Simulation summary

According to HSE06@PBE, the (001) surface of rutile SnO2 (P4_2/mnm) (film thickness 8.0 Å) has a calculated band gap of 2.17 eV. Experiment gives bulk SnO2 (rutile, P42/mnm) a band gap of 3.7 eV (0 K).

According to HSEsol, CuInSe2 (P-4m2) has a calculated band gap of 0.61 eV. Experiment gives CuInSe2 (chalcopyrite, I-42d) a band gap of 1.04 eV (300 K).

At the DFT (LDA) level, a (111) slab of Co (thickness ≈ 8 Å) shows a calculated band gap of 0.00 eV.

According to HSE06@PBE, the (11-20) surface of CuPt-ordered InAlP2 (R3m) (film thickness 6.0 Å) has a calculated band gap of 1.23 eV. In the lab, Al0.5In0.5P (alloy, F-43m) shows a smallest direct gap of 2.61 eV (film, 6e+17 carriers per cm³, p-type cladding layer in laser structure, photoreflectance).

At the DFT (r2SCAN) level, the (110) surface of AlN (F-43m) (film thickness 4.6 Å) shows a calculated band gap of 2.08 eV. Experiment gives bulk AlN (zinc blende, F-43m) a band gap of 5.34 eV (indirect).

At the DFT (PBEsol) level, the (100) surface of TiNiGe (Pnma) (film thickness 12.3 Å) shows a calculated band gap of 0.00 eV.

According to DFT (r2SCAN), the (100) surface of T′-La2CuO4 (film thickness 4.0 Å) has a calculated band gap of 0.00 eV.

According to DFT (PBE), hexagonal La2O3 (P-3m1) has a calculated band gap of 3.84 eV. Experimentally, La2O3 (P-3m1) has a band gap of 6.0 eV.

According to DFT (PBEsol), SnSi3C4 (P3m1) has a calculated band gap of 0.97 eV.

At the DFT (r2SCAN) level, an atomically thin sheet of MoPBr (R3m) (thickness of 4 layers) shows a calculated band gap of 0.00 eV.

At the HSEsol level, a (100) slab of KAlF4 (film thickness ~7 Å, plane indexed on the ordered lattice, Br replacing the outermost F atoms) shows a calculated band gap of 5.69 eV.

At the HSE06@PBE level, the (010) surface of Ga4PAs3 (Cm) (10.1 Å film) shows a calculated band gap of 1.48 eV. Measurements on Ga4PAs3 (alloy, F-43m) find a band gap of 1.72 eV (film, photoluminescence).

At the DFT (LDA) level, an atomically thin sheet of PtS2 (P-3m1) (thickness of 2 layers) shows a calculated band gap of 0.65 eV. As measured, PtS2 (1T layered, P-3m1) has a band gap of 1.03 eV (few layers, film, 3.8 nm, 77 K, STS).

According to rev-vdW-DF2, NbWReS6 (Cm) has a calculated band gap of 0.56 eV.

According to PBE+D3(BJ), CdZn3S2Te2 (Cmm2) has a calculated band gap of 0.71 eV.

At the HSE06@PBE level, Rb2PdC2 (P-3m1) shows a calculated band gap of 2.47 eV. When it is measured, the optical gap is 2.77 eV (at the absorption edge's inflection point, at an unstated temperature, by diffuse reflectance, on a powder).